Computed values

DD-r²SCANH run on AlAsO4 [Cmcm] finished: theoretical minimum direct band gap = 6.982 eV
SevenNet-0 (machine-learned potential) run on SrPdGe3 [I4mm], at 5 GPa finished: frequency of the lowest Γ-point optical mode (negative values denote imaginary frequencies) = 61.88 1/cm
DFT (r2SCAN) run on ThSi2-type yttrium disilicide, ε_[100] = +1.5%, uniaxial finished: V/N = 19.3 Å3/atom [measured: unstrained YSi2 (P6/mmm): volume 17.71 Å³/atom (diffraction)]
hybrid DFT (HSE06) run on ScYSe3 [P21/m], on the lattice of ScBiSe3 finished: frequency of the lowest Γ-point optical mode (negative values denote imaginary frequencies) = 45.63 1/cm
PET-MAD-S 1.6 (machine-learned potential) run on ordered AcLuTe2.5S0.5 [No. 8], (010) in-plane biaxial strain of -2.4%, no out-of-plane cell relaxation (remark: without LO-TO splitting) finished: highest-frequency Γ mode without LO–TO splitting = 222 1/cm
DFT (PBEsol) run on TiPtAuCu [No. 119] finished: formation energy from the elements = -0.51 eV per atom
DFT (PBEsol) run on Pd2Ga2Ge [No. 164] finished: frequency of the lowest Γ-point optical mode (negative values denote imaginary frequencies) = 89.39 1/cm, 300 K lattice-scattering resistivity in the basal plane = 14.89 μΩ-cm, c-axis electron-phonon resistivity at room temperature = 31.93 μΩ-cm, electron-phonon coupling parameter = 0.428, mean free path l_e of conduction electrons at room temperature = 8.318 nm
DFT (PBEsol) run on Hf3SnC [No. 221] finished: near-Fermi-level density of states (DOS, window half-width ≈ 0.2 eV) = 0.728 states/eV per atom, Voigt–Reuss–Hill shear modulus = 27.41 GPa, VRH-averaged elastic modulus E = 77.60 GPa, elastic modulus C11 = 200.9 GPa, elastic modulus C12 = 128.6 GPa, elastic modulus C44 = 22.75 GPa
PET-MAD-S 1.6 (machine-learned potential) run on beta-dialuminium titanium pentaoxide finished: V/N = 10.1 Å3/atom
PET-OMat-S (machine-learned potential) run on BaMgSb [I4/mmm] (remark: without LO-TO splitting) finished: highest-frequency Γ mode without LO–TO splitting = 200 1/cm
DFT (r2SCAN) run on BeCd3ZnTe5 [No. 160] finished: theoretical band gap = 1.35 eV
DFT (r2SCAN) run on LaCuO3 [R-3c], -1.5% biaxial strain in the (10-10) plane, other dimensions held finished: near-Fermi-level density of states (DOS, window half-width ≈ 0.2 eV) = 0.245 states/eV per atom, E(ε) − E(0) = 6.645 meV atom⁻¹, mean biaxial stress (tension positive) = -6.521 GPa
SOGGA run on Ca6Mg2N [No. 225] finished: near-Fermi-level density of states (DOS, window half-width ≈ 0.2 eV) = 0.845 states/eV per atom
MS-B86bl run on Ti4AlAsN2 [No. 187] finished: V/N = 13.1 Å3/atom
r²SCAN+SOC run on Ag5Sn [No. 155] finished: V/N = 18.2 Å3/atom
DFT (r2SCAN) run on YAgGe2S4 [P2/m] finished: formation energy from the elements = -0.81 eV per atom